Computed values

- Ca3Ag2Zn2P4 in P-3m1: r²SCAN+rVV10 shear modulus 42 GPa, Young modulus 106 GPa
- Al<sub>2</sub>Ag<sub>2</sub>La in P4/nmm, (103) facet: r²SCAN E<sub>vac</sub> − E<sub>F</sub> 3.78 eV
- Bi<sub>16</sub>SnAu<sub>12</sub>La<sub>11</sub> in P-4: HSEsol atomic volume 26.9 Å3/atom
- Li2SrMg10 in Fmmm: r²SCAN shear modulus 15 GPa, Young modulus 39 GPa
- Be8SnGe7As4P12 in P1: r²SCANh atomic volume 18.2 Å3/atom
- MgAg2Cd in Fm-3m, (110) surface: r²SCAN surface energy γ 0.91 J m-2
- Pt<sub>5</sub>Te<sub>4</sub> in P2<sub>1</sub>/c: DFT-LDA bulk modulus B<sub>0</sub> 142 GPa
- GaNi<sub>2</sub> in P6<sub>3</sub>/mmc: r²SCAN area fraction of {0001} facets in the Wulff shape 5.7 %
- PbMg17Zn18Se18S18 in P3m1: r²SCANh calculated band-gap energy 2.50 eV
- Y<sub>2</sub>Ba<sub>2</sub>O<sub>5</sub> in C2/m, substitutional fluorine on the oxygen site: a hydrogen-like model (on r²SCAN's band mass) (remark: a hydrogen-like estimate) donor level below the CBM (HSE06) 0.04 eV, HSE06 energy separation between the deepest defect level and the nearest band edge 0.04 eV
- CoCu<sub>2</sub>B<sub>2</sub>O<sub>6</sub> in P2<sub>1</sub>/c: r²SCANh atomic volume 9.8 Å3/atom [measured: volume = 9.90 Å³/atom (diffraction)]
- BeGeN<sub>2</sub> in Pna2<sub>1</sub>: DD-RSH-CAM calculated fundamental gap at the DD-RSH-CAM level 5.75 eV [measured: BeGeN2 (Pmc21): band gap = 4.9 eV (powder, diffuse reflectance)]
- BeCd<sub>3</sub>Se<sub>4</sub> in I-42m: r²SCAN+rVV10 bulk modulus B<sub>0</sub> 60 GPa
- Al<sub>31</sub>MoSb<sub>8</sub>As<sub>24</sub> in Cm: r²SCAN+rVV10 atomic volume 24.3 Å3/atom
- InAuSe<sub>2</sub> in C2/m: r²SCAN+rVV10 D<sub>calc</sub> 7.30 g/cm³, cohesive energy per atom 3.32 eV/atom
- Pd<sub>2</sub>Rh in I4/mmm: GGA-PBEsol D<sub>calc</sub> 12.28 g/cm³, energy above the lowest-energy combination of other phases 78 meV/atom, D(E<sub>F</sub>) 2.01 per eV per atom
- Bi<sub>2</sub>SiO<sub>5</sub> (bismuth metasilicate) in Cmc2<sub>1</sub>, substitutional lead on the bismuth site: derived from HSE06, and from the study of a defect (r²SCAN, against HSE06's band edges, with one trapped carrier's self-interaction removed) impurity acceptor level depth, measured from the closest band edge 1.09 eV
- SnSc<sub>2</sub>Sb in Cmcm: r²SCAN+rVV10 shear modulus 38 GPa, Young modulus 97 GPa
- Cu<sub>2</sub>TlO<sub>2</sub> in Imma, (211) facet: r²SCAN (remark: may be polar) surface energy γ 0.64 J m-2
- Bi<sub>2</sub>Ni<sub>3</sub>S<sub>2</sub> in C2/m: r²SCAN ΔE<sub>f</sub> -0.32 eV/atom
- SnZnLi<sub>2</sub>Te<sub>4</sub> in I-42m: r²SCAN bulk modulus B<sub>0</sub> 29 GPa
- NbS2Br2 in C2/m, (001) surface: r²SCAN+rVV10 surface energy γ 0.12 J m-2
- Hf3ZrC4 in Pm-3m: GGA-PBEsol bulk modulus B<sub>0</sub> 246 GPa
- ZrCuLiTe<sub>3</sub> in Pnma: the study of doping limits (r²SCAN, against HSE06's band edges) n-type doping limit below the CBM 0.43 eV